When a neutral vacancy on the Ga sublattice (V_Ga) (10-fold site) in trigonal Al2Ga4Ag2Mg3 in P-3m1 (supercell size: 44 atoms) is calculated with r²SCAN, the mean outward shift of the defect site's first shell of neighbours is -0.099 Å and the largest shift of a host atom is 0.516 Å.
When triclinic MoNb3Ta in P-1 is calculated with optPBE-vdW (remark: doubtful: it includes the strain energy of another functional's geometry), the formation energy is -0.06 eV/atom.
When Mn substituting for Sn (Mn_Sn) in columbite-type SnO2 (12.5% Mn doping) is calculated with r²SCAN, the computed widest gap near the Fermi level is 2.217 eV and the computed gap between filled and empty levels is 2.217 eV. In experiments on SnO2 (Pbcn), the band gap is 3.74 eV (film, optical transmission).
When a neutral O interstitial (O_i) in trigonal Bi2Pt in P-3m1 (Bi-rich environment, 27 atoms per supercell) is calculated with r²SCAN (remark: doubtful), the formation energy is -0.64 eV.
We ran GGA-PBEsol on hexagonal VS in P-6m2 and found that its density of states within about 0.4 eV of the Fermi level is 0.680 states/eV per atom.
When tetragonal InAuNi2 in P4/mmm is calculated with rMS-RPBEl (remark: doubtful: the average over energy may be far from the value at the Fermi level itself, and can even change the other way), the density of states within about 0.4 eV of the Fermi level is 0.624 states/eV per atom.
We ran r²SCAN on the (11-20) face of rhombohedral Bi2CdK4 in R-3m (9.1 Å thick film) and found that its ionization potential is 3.11 eV.
When a neutral vanadium-on-Ge antisite defect in tetragonal Mn4V2GeSi in P4/mmm (pure-element reservoirs, 32-atom supercell) is calculated with GGA-PBEsol, the formation energy is -0.11 eV.